{"compound": "beta-PbO2", "space_group": "P42/mnm", "method": "LDA", "volume per atom [Å³/atom]": 13.3, "expt.": "volume = 13.88 Å³/atom (diffraction)"}
{"compound": "Ca2CuO2Cl2", "space_group": "I4/mmm, no. 139", "method": "MACE-MPA-0 (machine-learned potential)", "volume per atom [Å³/atom]": 16.9, "expt.": "volume = 15.99 Å³/atom (diffraction)"}
{"compound": "ordered WS0.25Se1.75", "space_group": "Cm, no. 8", "system": "uniaxial [100] strain of +3%", "method": "GFN1-xTB (tight binding)", "volume per atom [Å³/atom]": 19.0}
{"compound": "ordered Si1.5Ge0.5C", "space_group": "I-4m2, no. 119", "method": "PET-OMat-S (machine-learned potential)", "volume per atom [Å³/atom]": 13.4}
{"compound": "As2PCl", "space_group": "P3m1, no. 156", "method": "LDA", "volume per atom [Å³/atom]": 19.6}
{"compound": "Pb3HfTi2O9", "space_group": "Cmmm, no. 65", "method": "r²SCAN", "volume per atom [Å³/atom]": 12.9}
{"compound": "NbW2CN2", "space_group": "P-6m2", "system": "-1.6% biaxial strain in the (0001) plane", "method": "GGA-PBEsol", "volume per atom [Å³/atom]": 10.1}
{"compound": "Hf2ZrCN2", "space_group": "P-3m1, no. 164", "system": "uniaxial [0001] strain of +1%", "method": "GGA-PBEsol", "volume per atom [Å³/atom]": 11.9}